{"compound": "BaHgAsH", "space_group": "No. 129", "system": "-0.5% (001) biaxial strain", "method": "PET-MAD-S 1.6 (machine-learned potential)", "remark": "without LO-TO splitting", "highest zone-center phonon [cm⁻¹]": 746}
{"compound": "VNbC2", "space_group": "P-6m2", "method": "DFT (LDA)", "formation energy [eV per atom]": -0.3}
{"compound": "HfPdAgAl", "space_group": "F-43m", "method": "DFT-r2SCAN", "formation energy [eV per atom]": -0.5}
{"compound": "Ti2VC2Si", "space_group": "P63mc", "method": "PET-OMAD-S (machine-learned potential)", "remark": "without LO-TO splitting", "highest zone-center phonon [cm⁻¹]": 686}
{"compound": "VFe2Al", "space_group": "Fm-3m", "method": "PET-OMat-S (machine-learned potential)", "formation energy [eV per atom]": -0.4}
{"compound": "α-rhombohedral B", "observed": "B (phase not stated): Poisson's ratio 0.089, longitudinal speed of sound 13.9 km/s, transverse speed of sound 9 km/s, Debye temperature 1250 K", "method": "PET-OMAD-S (machine-learned potential)", "elastic constant C44 [GPa]": 215.6, "Poisson's ratio (Hill average)": 0.102, "longitudinal speed of sound in a polycrystal [km/s]": 13.78, "transverse speed of sound in a polycrystal [km/s]": 9.171, "elastic Debye temperature [K]": 1549}
{"compound": "Lu2Se3", "space_group": "No. 15", "method": "DFT-r2SCAN", "density [g/cm³]": 7.235, "mean distance to the nearest neighbour [Å]": 2.768, "lattice constant a [Å]": 7.005, "lattice constant b [Å]": 11.88, "lattice constant c [Å]": 6.882, "β of the conventional cell [°]": 109.8}
{"compound": "CuPtSb", "space_group": "No. 216", "method": "DFT (LDA)", "bulk modulus [GPa]": 146}
{"compound": "GaSiO3", "space_group": "No. 162", "method": "DFT-PBEsol", "remark": "without LO-TO splitting", "highest zone-center phonon [cm⁻¹]": 879}
{"compound": "ordered Mg0.25Hg0.75S0.5Te0.5", "space_group": "No. 160", "method": "PET-OMAD-S (machine-learned potential)", "formation energy [eV per atom]": -0.4}
{"compound": "PbReF6", "space_group": "No. 148", "method": "DFT-HSE06", "remark": "doubtful", "hole mass (harmonic mean over directions) [m_e]": 4.086}
{"compound": "Tl2MnCl5Br", "space_group": "No. 107", "method": "DFT-PBEsol", "calculated band gap [eV]": 0.9}
{"compound": "ordered In0.5Al1.5NAs", "space_group": "No. 156", "method": "DFT-HSE06", "lowest optical phonon at the zone centre (negative if imaginary) [cm⁻¹]": 57.10}
{"compound": "M'-LuTaO4", "space_group": "No. 13", "method": "DFT-PBEsol", "remark": "without LO-TO splitting", "highest zone-center phonon [cm⁻¹]": 807}
{"compound": "orthorhombic BaTiO3", "system": "under +0.75% shear between [001] and [010]", "observed": "unstrained BaTiO3 (Amm2): highest zone-centre phonon 532 cm⁻¹ (Raman scattering)", "method": "DFT-PBEsol", "remark": "without LO-TO splitting", "highest zone-center phonon [cm⁻¹]": 519}
{"compound": "Sc4AsSb2Bi", "space_group": "No. 10", "system": "-2.4% (001) biaxial strain", "method": "DFT-PBEsol", "remark": "without LO-TO splitting", "highest zone-center phonon [cm⁻¹]": 266}
{"compound": "Be2Zn5S5Te2", "space_group": "No. 160", "method": "PET-OMat-S (machine-learned potential)", "elastic constant C44 [GPa]": 22.87, "Poisson's ratio (Hill average)": 0.309, "longitudinal speed of sound in a polycrystal [km/s]": 4.753, "transverse speed of sound in a polycrystal [km/s]": 2.501, "elastic Debye temperature [K]": 301.7}
{"compound": "NbWSiP", "space_group": "No. 44", "method": "DFT-r2SCAN", "density [g/cm³]": 9.020, "mean distance to the nearest neighbour [Å]": 2.487, "lattice constant a [Å]": 3.265, "lattice constant b [Å]": 3.429, "lattice constant c [Å]": 11.04, "mean distance from the Si site to its 6 nearest neighbours [Å]": 2.547}
{"compound": "Ba2IrZnO6", "space_group": "No. 225", "system": "+1% (001) biaxial strain", "method": "DFT-HSE06", "remark": "not the ground state", "largest spin moment on one atom [μB]": 1.404, "energy relative to the unstrained cell [meV/atom]": 1.326, "mean in-plane stress, positive in tension [GPa]": 1.573}
{"compound": "TaZrC", "space_group": "No. 156", "method": "DFT-r2SCAN", "remark": "without LO-TO splitting", "highest zone-center phonon [cm⁻¹]": 588}
{"compound": "Ga5N4Sb", "space_group": "No. 44", "method": "DFT-r2SCAN", "density [g/cm³]": 6.307, "mean distance to the nearest neighbour [Å]": 2.039, "lattice constant a [Å]": 3.198, "lattice constant b [Å]": 18.30, "lattice constant c [Å]": 4.736, "mean distance from the Sb site to its 4 nearest neighbours [Å]": 2.696}
{"compound": "NaInS2", "space_group": "No. 164", "observed": "NaInS2 (R-3m): volume 20.76 Å³/atom (diffraction)", "method": "DFT-r2SCAN", "volume [Å³ per atom]": 21}
{"compound": "W2Co", "space_group": "Fmmm", "method": "PBEsol+DMFT", "calculated band gap [eV]": 0.0}
{"compound": "NaYSSe", "space_group": "No. 160", "method": "TASK", "electron effective mass [electron masses]": 0.57}